Computed values

* GaAlPBi (Ima2): DFT-LDA (remark: doubtful: it includes the strain energy of another functional's geometry) energy per atom referenced to the Pmm2 atomic arrangement 11.19 meV per atom
* CuO (P42/mmc), at 6 GPa: GGA-PBE relative change in volume ΔV/V0 -3.817 %
* Co3Pd2Ni3 (Pm), -1% biaxial strain in the (001) plane: EAM (force field) volume 12 A^3/atom
* WSSe (P3m1): optB88-vdW (remark: doubtful: it includes the strain energy of another functional's geometry) enthalpy of formation -0.8 eV atom⁻¹
* SrCo2ZrO6 (P4/mmm), at 6 GPa: GGA-PBE (remark: doubtful) DOS within ~0.2 eV of EF 0.332 states/eV per atom
* InNiBr3 (Pnma): GGA-PBEsol magnetization M 0.4 μB per atom
* W2Mo2SeTe7 (P3m1): vdW-DF2 computed minimum vertical band gap 0.632 eV
* Li4Co3Ge (R32): GGA-PBE volume 13 A^3/atom
* HgCdSeTe (Pmm2): GGA-PBE lowest optical-branch frequency at the BZ center (negative for an imaginary mode) 24.43 1/cm
* bronze-phase TiO2, -1% uniaxial strain along [010]: GFN1-xTB (tight binding) volume 11 A^3/atom; vs experiment: unstrained TiO2 (P42/mnm): volume 10.39 Å³/atom (300 K, diffraction)
* LaScAlN3 (I4mm): PET-OMat-S (machine-learned potential) enthalpy of formation -1.2 eV atom⁻¹
* alpha-Ti, +1% biaxial strain in the (0001) plane: MEAM (force field) strain energy 2.021 meV per atom, mean in-plane normal stress in the tension-positive convention 1.801 GPa
* Ge2ZrSnO6 (P4/mmm), at 8 GPa: MACE-MPA-0 (machine-learned potential) volume 13 A^3/atom
* Ag2InGaTe4 (Fmm2), +3.6% uniaxial strain along [010], other dimensions held: DFT-LDA strain energy 8.847 meV per atom, uniaxial stress (+ tensile, − compressive) 2.561 GPa
* PbSnSSe (R3m): HSE06@PBE computed minimum vertical band gap 0.157 eV
* WS3 (P4/nmm), at 4 GPa: PET-OMat-S (machine-learned potential) H − H(P6/mmm) -14.99 meV per atom